Simulation summary

[PET-OMat-S+D3(BJ) (machine-learned potential)] Bi2O2Se (I4/mmm), -0.8% uniaxial strain along [001] (remark: without LO-TO splitting): highest-frequency Γ mode without LO–TO splitting = 433 cm^-1
[DFT (PBE)] AuLi5Cl6 (R3): formation enthalpy = -1.53 eV per atom
[PBE+D3(BJ)] γ-gallium selenide, (0001)-plane biaxial strain: +2%: perpendicular strain ε⊥ along the (0001) normal = -1.369 %
[HSE06 hybrid DFT] cubic CoZrF6 (Fm-3m): largest on-site spin moment = 2.792 Bohr magnetons
[DFT (PBEsol)] C15 RbBi2, keeping the CsBi2 lattice: theoretical bandgap energy = 0.00 eV [lab value: unstrained RbBi2 (Fd-3m): band gap = 0 eV (a metal, no gap)]
[SevenNet-l3i5 (machine-learned potential)] Au3Zn (Pm-3m): volume per atom = 17.2 Å^3/atom [lab value: Au3Zn (Cmce): volume = 16.26 Å³/atom (diffraction)]
[DFT (PBEsol)] TaTiSi2 (Cmmm), on the lattice of ZrTiSi2 (remark: doubtful): ⟨vF⟩ = 4.106 10⁵ m/s
[DFT-LDA] ordered W0.5Mo0.5S1.5Se0.5, freestanding sheet (remark: doubtful): CBM depth below vacuum = 4.48 eV
[DFT (PBE)] ruthenium (Fm-3m): elastic stiffness c44 = 250.4 GPa, VRH Poisson's ratio = 0.252, longitudinal wave speed cL in a polycrystal = 6.883 km/s, transverse wave speed cT in a polycrystalline solid = 3.963 km/s, elastic Debye temperature θD = 544.3 K [lab value: Ru (P63/mmc): Poisson's ratio = 0.245 (single crystal, Hill average of measured single-crystal constants); Ru (hcp, P63/mmc): longitudinal speed of sound = 6530 m/s (293 K), transverse speed of sound = 3740 m/s, or 3.74 km/s; Ru (hexagonal, P63/mmc): Debye temperature = 600 K]
[DFT (PBE)] niobium nitride (Fm-3m): a = 4.424 Å, ρ = 8.199 g/cc, avg. NN distance rNN = 2.212 Å [lab value: a = 4.392 Å (fcc, stoichiometric), density = 8.47 g/cm³ (cubic, 298 K)]
[DFT (PBE)] CdMnO2 (C2/m): shortest Cd nearest-neighbour distance = 2.397 Å, distance from Cd to its farthest first-shell neighbor = 2.408 Å
[LDA (VWN)] ordered ZrTa0.5Nb0.5Si2 (P2/m): density of states within about 0.2 eV of the Fermi energy = 0.602 states/eV per atom
[DFT (PBEsol)] L12 Fe3Ni (Pm-3m), +0.5% axial strain in the [001] direction: ρ = 8.905 g/cc, avg. NN distance rNN = 2.456 Å, shortest Ni nearest-neighbour distance = 2.456 Å, distance from Ni to its farthest first-shell neighbor = 2.464 Å, ⟨ε⊥⟩ = -0.184 %
[GW (G0W0 from PBEsol)] 3C-silicon carbide, +1.5% axial strain along [110] at fixed cross-section: theoretical bandgap energy = 2.15 eV [lab value: unstrained SiC (3C, F-43m): band gap = 2.2 eV (bulk)]
[DFT (PBE)] ordered Ca0.5Ba0.5ZrO3 (P4/mmm): ρ = 5.178 g/cc, avg. NN distance rNN = 2.249 Å, a = 4.182 Å, c = 8.359 Å, avg. NN distance at the Ba site (12 neighbors) = 2.998 Å
[r²SCAN+SOC] YInF6 (P4/mmm): effective mass of electrons = 0.59 m0
[PET-OMAD-S (machine-learned potential)] ordered CsGeCl1.5I1.5 (P-4m2) (remark: without LO-TO splitting): highest-frequency Γ mode without LO–TO splitting = 168 cm^-1
[r2SCAN meta-GGA] ordered MoS0.5Se0.25Te1.25 (P3m1) (remark: doubtful: the gap is so narrow that the bands may be crossed or inverted): theoretical direct band gap = 0.074 eV
[DFT-LDA] ScTiN2 (P4/mmm), at 5 GPa: density of states within about 0.2 eV of the Fermi energy = 0.272 states/eV per atom, ⟨vF⟩ = 6.914 10⁵ m/s
[DFT (PBE)] Li2SrGa2 (I4/mmm), +1% biaxial strain in the (001) plane: wavenumber of the lowest-lying optical phonon at the Brillouin zone centre (negative if imaginary) = 77.32 cm^-1
[rigid-ion Morse (force field)] GeSi3O8 (P-4m2), at 6 GPa: volume per atom = 17.2 Å^3/atom
[PBE0@PBE] B1 sodium bromide, +1% axial strain in the [001] direction: theoretical bandgap energy = 5.94 eV [lab value: unstrained NaBr (NaCl structure, Fm-3m): band gap = 7.5 eV (approximate value)]
[DFT (PBEsol)] ZrPt3Si4 (Pm), (001)-plane biaxial strain: +3%: density of states within about 0.2 eV of the Fermi energy = 0.487 states/eV per atom, E(ε) − E(0) = 9.615 meV per atom, average in-plane normal stress (+ tensile, − compressive) = 2.607 GPa
[DFT-LDA] HfSnGe2O8 (I-4m2): effective mass of electrons = 0.30 m0